Simulation summary

Compound; Space group; Case; Method; Remark; Result; experiment
CsKSnCl6; F-43m; (110) face, d_slab = 11.1 Å; PBE+D3(BJ); -; electron affinity χ 4.72 eV; -
Cd3SeTe2; P3m1; (11-20) face, d_slab = 6.9 Å; PBE; -; surface energy per unit area 0.22 J/m^2; -
Be9Mg2Ga; P-62m; -; PBE; -; D(E) averaged from about 0.4 eV below to about 0.4 eV above E_F 0.176 states/eV per atom; -
GaAl2N3; P3m1; -; HSE06; -; "calculated largest gap near E_F 4.299 eV; calculated energy gap between occupied and unoccupied states 4.299 eV"; GaAl2N3 (alloy, P63mc): band gap 4.87 eV (film, optical transmittance and reflectance)
gamma-GaSe; -; nanosheet, 2 monolayers; PET-OMAD-S+D3(BJ) (machine-learned potential); -; cleavage energy 0.50 J/m^2; -
TaSiC2; P6_3mc; -; PBEsol; -; volume 12.2 Å³/atom; -
anhydrite (CaSO4); Cmcm; (100) surface, 10.5 Å film; PBEsol; -; ionization potential (IP) 7.45 eV; -
Mg2CdO3; Immm; (010) face, d_slab = 4.4 Å; PBE; doubtful: it includes the strain energy of another functional's geometry; surface energy per unit area 0.56 J/m^2; -